Simulation summary

NaLi5P2 (space group P3m1), -2% biaxial strain in the (0001) plane
functional: PBEsol
volume per atom: 15.4 Å³ per atom

AuHgPb8 (space group C222, no. 21)
functional: AM05
volume per atom: 29.2 Å³ per atom

zinc-blende SiGe (space group F-43m)
functional: PBE
volume per atom: 22.1 Å³ per atom

olivine LiFePO4
functional: revPBE
remark: not the ground state
maximum site-projected spin moment: 3.652 Bohr magnetons
expt.: ordered moment = 4.09 μB (olivine, orthorhombic, for Fe, quoted from earlier work)

HfTi3Nb2N6 (space group P3m1)
functional: RPBE
calculated energy band gap: 0.00 eV

La2ZnMo3O10 (space group I-4m2)
functional: PBE
volume per atom: 13.1 Å³ per atom

Cu3Se2Te (space group P3m1, no. 156), +2% (0001) biaxial strain
functional: PET-OMat-S (machine-learned potential)
volume per atom: 22.0 Å³ per atom

AuAgSn8 (space group C222), -1.5% biaxial strain in the (001) plane
functional: PBEsol
⟨σ∥⟩ (tension positive): -1.504 GPa

Cu5Co3 (space group P-6m2, no. 187)
functional: EAM (force field)
volume per atom: 12.8 Å³ per atom

PtSeTe (space group P3m1, no. 156), uniaxially strained by +2% along [1-100]
functional: r2SCAN+D3(BJ)
volume per atom: 22.5 Å³ per atom

ordered InAl0.75Ga0.25S3 (space group R3, no. 146)
functional: PBE
ρ: 4.100 g/cc
average nearest-neighbour interatomic distance: 2.445 Å
a-axis lattice constant: 6.389 Å
unit-cell parameter c: 34.19 Å
average distance from the S site to its 4 nearest neighbors: 2.559 Å

NaS (space group Pm-3m, no. 221)
functional: PET-OMat-S (machine-learned potential)
formation energy: -0.46 eV/atom
expt.: Na2S2 (P-62m): formation enthalpy = -397 kJ/mol (298 K)